{"formula": "vanadium ruthenium carbide (VRu₃C)", "sg": "Pm-3m", "xc": "r2SCAN meta-GGA", "mean atomic volume [Å3/atom]": 12.6}
{"formula": "barium manganese oxide (BaMnO₂)", "sg": "Pna2₁", "xc": "r²SCAN+U+rVV10", "maximum atomic magnetic moment μ_max [Bohr magnetons]": 3.90, "magnetisation μ_0M [T]": 0.00, "energy of the lowest non-ferromagnetic order relative to the ferromagnetic state [meV per magnetic atom]": -75}
{"formula": "Ru₂Al₃ intermetallic", "sg": "P-3m1", "xc": "r2SCAN meta-GGA", "incompressibility [GPa]": 161}
{"formula": "BaMo₂Nb₂O₁₂Sr₃", "sg": "P4/n", "xc": "r2SCAN meta-GGA", "ΔH_f [eV per atom]": -2.92}
{"formula": "bismuth copper iodide (BiCu₂I₅)", "sg": "Cm", "xc": "HSE06 hybrid DFT", "theoretical minimum vertical gap between the valence and conduction bands [eV]": 1.70}
{"formula": "cesium copper uranium telluride (CsCuUTe₃)", "sg": "Cmcm", "xc": "r²SCAN+rVV10", "theoretical band-gap energy [eV]": 0.54}
{"formula": "europic fluoride", "sg": "P6₃/m", "xc": "r2SCAN meta-GGA", "net magnetization [μB per atom]": 1.50}
{"formula": "AuClF", "sg": "Ibam", "xc": "r²SCAN+rVV10", "mean atomic volume [Å3/atom]": 19.9}
{"formula": "cerium molybdenum oxide (CeMo₂O₇)", "sg": "P2₁/m", "xc": "r²SCAN+U", "net magnetization [μB per atom]": 0.00}
{"formula": "uranium monoarsenide", "sg": "R-3m", "lab value": "UAs (Fm-3m): volume 23.96 Å³/atom (diffraction)", "xc": "DFT (PBE)", "mean atomic volume [Å3/atom]": 24.1}
{"formula": "sodium thallium gallium sulfide (NaTlGa₂S₄)", "sg": "P4/mcc", "xc": "r²SCAN+rVV10", "mean atomic volume [Å3/atom]": 21.6}
{"formula": "PtGaAl intermetallic", "sg": "P4/nmm", "xc": "r2SCAN meta-GGA", "net magnetization [μB per atom]": 0.00}
{"formula": "vanadium iridium boride (VIrB)", "sg": "Pnma", "xc": "r2SCAN meta-GGA", "incompressibility [GPa]": 302}
{"formula": "Hf2NbV6", "sg": "P-3m1", "xc": "DFT (PBE)", "theoretical band-gap energy [eV]": 0.00}
{"formula": "gadolinium titanium boride (GdTi₂B₆)", "sg": "P6/mmm", "xc": "r2SCAN meta-GGA", "maximum atomic magnetic moment μ_max [Bohr magnetons]": 7.06, "magnetisation μ_0M [T]": 0.97, "absolute DOS spin polarization at E_F [%]": 14, "energy of the lowest non-ferromagnetic order relative to the ferromagnetic state [meV per magnetic atom]": 1}
{"formula": "strontium cadmium germanide (SrCd₂Ge₂)", "sg": "I4/mmm", "xc": "DFT (PBE)", "ΔH_f [eV per atom]": -0.31}